{"compound": "ZrSe2", "space_group": "P-3m1", "system": "-1.5% uniaxial strain along [11-20]", "method": "GFN1-xTB (tight binding)", "remark": "doubtful: it relaxed to a cell whose proportions differ from the given one's by over 8%", "calculated minimum direct band gap [eV]": 0.015, "experiment": "unstrained ZrSe2 (P-3m1): smallest direct gap 1.61 eV"}